GGA-PBEsol gives germanium(IV) oxide (GeO<sub>2</sub>) (#141) a mean atomic volume of 11 Å³/atom. Measurements on GeO2 (P42/mnm) find a volume of 9.20 Å³/atom (diffraction).
GGA-PBEsol gives Al<sub>2</sub>IrRh (#123) a mean density of states in a window of roughly ±0.2 eV centred on E<sub>F</sub> of 0.259 states/eV per atom, an average Fermi velocity of 4.601 10⁵ m/s, an arithmetic mean of the Voigt and Reuss shear moduli of 105.6 GPa, an aggregate Young's modulus Y (VRH) of 274.7 GPa, an elastic stiffness coefficient c<sub>11</sub> of 337.1 GPa and an elastic stiffness coefficient c<sub>12</sub> of 172.4 GPa.
GGA-PBEsol predicts that PtRhMo<sub>2</sub> (#99) has a lowest zone-centre optic mode frequency (negative when imaginary) of 79.81 cm^-1, a basal-plane resistivity due to electron-phonon scattering at 300 K of 10.39 μΩ-cm, a c-axis resistivity due to electron-phonon scattering at 300 K of 21.49 μΩ-cm, an electron-phonon interaction constant lambda of 0.474 and an electronic mean free path ℓ at 300 K of 9.137 nm.
HSE06@PBE predicts that rocksalt lead monoselenide (#225) has a theoretical band gap of 0.5 eV. Measurements on PbSe (Fm-3m) find a band gap of 0.28 eV (cubic, 298 K).
GGA-PBEsol gives YCo2Si2 (I4/mmm) an elastic stiffness coefficient c<sub>33</sub> of 252.9 GPa, an elastic stiffness coefficient c<sub>44</sub> of 118.0 GPa, a Poisson's ratio (Voigt–Reuss–Hill average) of 0.238, a polycrystalline longitudinal elastic wave velocity v<sub>l</sub> of 6.910 km s⁻¹, an isotropic aggregate V<sub>S</sub> of 4.054 km s⁻¹ and a Debye characteristic temperature from elastic data of 552.3 K.
r²SCAN gives vacancy-ordered double perovskite caesium hexachlorogermanate (lattice parameters set to Cs<sub>2</sub>SnCl<sub>6</sub> values) a theoretical direct band gap of 2.719 eV.
DFT-LDA gives hcp technetium a mean atomic volume of 14 Å³/atom. When Tc (P63/mmc) is measured, the volume is 14.30 Å³/atom (diffraction).
GGA-PBEsol predicts that cubic zirconium(III) nitride (at a pressure of 2.5 GPa) has a bulk modulus B of 281 GPa. In experiments on ZrN (Fm-3m) at ambient pressure, the bulk modulus is 248 GPa.
GGA-PBEsol gives yttrium monoselenide (YSe) (#225) (lattice parameters set to YS values) an electronic mean free path ℓ at 300 K of 6.203 nm.
DFT-LDA gives zinc telluride (ZnTe) (at a pressure of 4.5 GPa) a mean atomic volume of 25 Å³/atom. Experiment gives ZnTe (F-43m) at ambient pressure a volume of 28.08 Å³/atom (diffraction).
MS2 gives O3-RhNaO<sub>2</sub> (-4.5% (0001) biaxial strain, out-of-plane dimension fixed) a m<sub>e</sub>* of 0.77 m_0.
r²SCAN gives beta-cristobalite silicon(IV) oxide (#122) (biaxially strained by -1.5% in the (110) plane) a lattice parameter a of 4.931 Å, a lattice parameter c of 7.215 Å, a density of 2.275 g/cc, an average nearest-neighbor distance of 1.612 Å, a distance from oxygen to the closest atom in its first coordination shell of 1.612 Å and a longest O bond length in the first coordination shell of 1.612 Å. Experimentally, unstrained SiO2 (crystalline silica) has a density of 2.66 g/cm³. Experimentally, unstrained SiO2 (β-cristobalite, I-42d) has a = 5.07, c = 7.17 Å.
GGA-PBEsol gives HfRh3 (Pm-3m) (-3.6% biaxial strain in the (001) plane) a theoretical band gap of 0.0 eV. Experiment gives unstrained HfRh3 (Cu3Au type, Pm-3m) a band gap of 0 eV (a metal, no gap).
SCAN gives cesium hexaiodotellurate(IV) (Cs<sub>2</sub>TeI<sub>6</sub>) (#225) a theoretical band gap of 1.4 eV. Measurements on Cs2TeI6 (Fm-3m) find a band gap of 1.5 eV (indirect).
GW (G₀W₀@PBE) predicts that rocksalt zinc monoxide (#225) (at a pressure of 3 GPa) has a theoretical band gap of 2.3 eV. As measured, ZnO (phase not stated) at ambient pressure has a band gap of 3.44 eV (direct, extrapolated to 0 K).
GGA-PBEsol predicts that HfTaC2 (P4/mmm) has a bulk modulus B of 297 GPa.
GGA-PBEsol gives Y<sub>4</sub>PS<sub>3</sub> (#221) a bulk modulus B of 101 GPa.
GGA-PBE predicts that ordered W<sub>0.5</sub>Mo<sub>0.5</sub>C (#187) has a mean atomic volume of 10 Å³/atom.
GGA-PBEsol predicts that rhombohedral gallium(III) fluoride has a mean atomic volume of 12 Å³/atom. When it is measured, the volume is 11.77 Å³/atom (293 K, diffraction).
PBE0@PBE gives calcium carbodiimide (CaCN<sub>2</sub>) (#166) (lattice parameters set to CdCN<sub>2</sub> values) a theoretical direct band gap of 6.560 eV.
GGA-PBEsol predicts that CdNaSi (#129) has a formation enthalpy of 0.1 eV/atom.
DFT-LDA gives half-Heusler AlLiSi (biaxially strained by +1% in the (110) plane) a mean atomic volume of 17 Å³/atom. Experiment gives unstrained AlLiSi (F-43m) a volume of 17.38 Å³/atom (diffraction).
optB88-vdW predicts that GaAlN2 (P4/mmm) has a theoretical direct band gap of 1.869 eV.
GGA-PBEsol gives ordered Mg<sub>0.5</sub>Cd<sub>0.5</sub>S (#160) a density of 3.527 g/cc, an average nearest-neighbor distance of 2.465 Å, a lattice parameter a of 4.065 Å, a lattice parameter c of 19.82 Å and an average distance from the S site to its 4 nearest neighbors of 2.486 Å.